## In5AlP4As2 (space group #156), -2% biaxial strain in the (0001) plane
r2SCAN results
mean atomic volume: 24.9 Å^3/atom

## Cs2AgCrF6 (space group #164)
r2SCAN results
magnetic moment: 0.30 Bohr magnetons per atom

## MnTe (space group #194), -1.5% biaxial strain in the (0001) plane
CHGNet 0.3.0 (machine-learned potential) results
mean atomic volume: 22.6 Å^3/atom
experimental value: unstrained MnTe (Fm-3m): volume 26.73 Å³/atom (diffraction)

## ZrMoSi4 (space group #67)
r2SCAN results
mean atomic volume: 15.0 Å^3/atom

## B8N7P (space group #6), -0.8% uniaxial strain along [010]
PBEsol results
E_strain: 1.048 meV atom⁻¹
stress along the uniaxial loading direction (positive for tension): -5.974 GPa

## W2SSe3 (space group P3m1), +0.75% biaxial strain in the (0001) plane
LDA results
mean atomic volume: 19.1 Å^3/atom

## InBN2 (space group #25)
TPSS results
remark: doubtful: the gap is so narrow that the bands may be inverted
electron effective mass m*: 0.17 m₀

## WMoSe4 (space group P-6m2), +3% biaxial strain in the (0001) plane, other dimensions held
PBE0 results
theoretical lowest direct band-gap energy E_dir: 2.234 eV
experimental value: unstrained WMoSe4 (alloy, P63/mmc): smallest direct gap 1.6 eV (80 K, reflectance)

## TiNbN2 (space group P4/mmm), +1.6% uniaxial strain along [001], other dimensions held
AM05 results
remark: doubtful: the k-mesh, or the interpolation on it, may be too coarse
electronic density of states near the Fermi level (within about 0.2 eV): 0.473 states/eV per atom
average Fermi velocity: 7.516 10⁵ m/s

## ordered Sn0.5Ge0.5Se2 (space group #164), -2.4% uniaxial strain along [0001]
r²SCAN+D3(BJ) results
mean atomic volume: 24.1 Å^3/atom

## Si5GeN8 (space group Pm), -2.4% biaxial strain in the (100) plane
SevenNet-l3i5 (machine-learned potential) results
E_strain: 17.09 meV atom⁻¹
direction-averaged in-plane stress σ_ip (positive for tension): -10.64 GPa

## HfTiS2Se2, two-dimensional structure, +1.5% uniaxial strain along a shortest lattice vector
HSE06 results
EA: 5.13 eV

## PtNiAgCu5 (space group #25), +1.5% uniaxial strain along [001], other dimensions held
SevenNet-0 (machine-learned potential) results
E_strain: 1.727 meV atom⁻¹
stress along the uniaxial loading direction (positive for tension): 2.824 GPa

## HfPtS4 (space group #10)
PBE results
theoretical E_g: 0.68 eV

## Li6FeB4O10 (space group #2)
PBE+U results
unit-cell edge length a: 3.331 Å
cell length b: 6.719 Å
c-axis length: 9.337 Å

## PtPdNi2Ge4 (space group Pm)
LDA results
electronic density of states near the Fermi level (within about 0.2 eV): 0.317 states/eV per atom